Calculated properties

Within DFT-PBEsol, Ge2 N4 Si1 (Cc, No. 9) (8 GPa) is found to have a mean atomic volume of 10 Å³ per atom.

Within DFT-PBE, NiAs-type CrSb (P63/mmc) (started as Pnma) is found to have a mean atomic volume of 20 Å³ per atom. Measurements on it find a volume of 19.88 Å³/atom (diffraction).

Cd1 I4 Pb1 (P3m1, No. 156) (+3.6% biaxial strain parallel to (0001)) was studied in r2SCAN+rVV10, where its mean atomic volume equals 40 Å³ per atom.

Within PBE+D4, trigonal Te (P3121) is found to have a mean atomic volume of 33 Å³ per atom. Experiment gives Te (P3121) a volume of 33.94 Å³/atom (diffraction).

C3 Nb1 Ta2 (Pmc2₁, No. 26) was studied in DFT-PBE, where its mean atomic volume equals 12 Å³ per atom.

alpha-Si3N4 (P31c) (-1.6% uniaxial strain along [11-20]) was studied in DFT-PBE, where its mean atomic volume equals 11 Å³ per atom. Measurements on unstrained Si3N4 (P31c) find a volume of 10.49 Å³/atom (diffraction).

Within DFT-PBEsol, Fe1 Ru1 (Pm3̄m, No. 221) is found to have a mean atomic volume of 12 Å³ per atom.

Within PET-OMat-S+D3(BJ) (machine-learned potential), Ge1 S2 (Ibam, No. 72) (remark: doubtful: it relaxed to a cell whose proportions differ from the given one's by over 8%) is found to have a mean atomic volume of 26 Å³ per atom. Measurements on Ge1 S2 (I-42d) find a volume of 22.88 Å³/atom (diffraction).

Within GFN1-xTB (tight binding), B5 Ga1 N6 (P6̄2m, No. 189) (-1.6% biaxial strain parallel to (112̄0)) (remark: doubtful: it relaxed to a cell whose proportions differ from the given one's by over 8%) is found to have a mean atomic volume of 10 Å³ per atom.

Within PET-OMat-S (machine-learned potential), Si4 V1 Zr1 (F222, No. 22) is found to have a mean atomic volume of 15 Å³ per atom.

Within DFT-PBE, HfTi3O8 (Pmm2) is found to have a mean atomic volume of 13 Å³ per atom.

Co1 Mo1 Rh1 W1 (Pmmm, No. 47) (7.5 GPa) was studied in DFT-PBE, where its mean atomic volume equals 14 Å³ per atom.

Within DFT-r2SCAN, spinel MnCr2S4 (Fd-3m) (remark: not the ground state) is found to have a mean atomic volume of 19 Å³ per atom. Measurements on it find a volume of 18.45 Å³/atom (diffraction).

Zn4Te3S (Cm) (+1% uniaxial strain along [010]) was studied in CHGNet 0.3.0 (machine-learned potential), where its mean atomic volume equals 28 Å³ per atom.

ordered W₀.₇₅Mo₀.₂₅O₃ (Pmm2, No. 25) was studied in SevenNet-0 (machine-learned potential), where its mean atomic volume equals 14 Å³ per atom.

Na1 S3 Ta1 (C2/m, No. 12) (2 GPa) was studied in DFT-PBEsol, where its mean atomic volume equals 21 Å³ per atom.

Within DFT-PBE, O6 Pb1 Sc2 Sn1 (R3̄, No. 148) is found to have a mean atomic volume of 15 Å³ per atom.

Ga2 Ti1 Zn1 (P4/mmm, No. 123) (uniaxial [001] strain of +1.5%) was studied in DFT-PBE, where its mean atomic volume equals 15 Å³ per atom.

Within DFT-PBE, bcc Fe is found to have a mean atomic volume of 11 Å³ per atom. In the lab, it shows a volume of 11.73 Å³/atom (diffraction).

Within MACE-MPA-0 (machine-learned potential), tetragonal ZrO₂ (+1% biaxial strain parallel to (001)) is found to have a mean atomic volume of 12 Å³ per atom. Experiment gives unstrained ZrO2 (P42/nmc) a volume of 11.13 Å³/atom (diffraction).

Within DFT-PBE, O2 Ti1 (P6₄22, No. 181) is found to have a mean atomic volume of 20 Å³ per atom. In the lab, O2 Ti1 (P42/mnm) shows a volume of 10.38 Å³/atom (diffraction).

Au1 Co1 Sn8 (C222, No. 21) was studied in DFT (LDA), where its mean atomic volume equals 23 Å³ per atom.

As3 In4 N1 (Amm2, No. 38) was studied in DFT-PBEsol, where its mean atomic volume equals 25 Å³ per atom.

paraelectric LiTaO₃ (4 GPa) was studied in DFT-r2SCAN, where its mean atomic volume equals 10 Å³ per atom. Experiment gives LiTaO3 (R3c) at ambient pressure a volume of 10.56 Å³/atom (diffraction).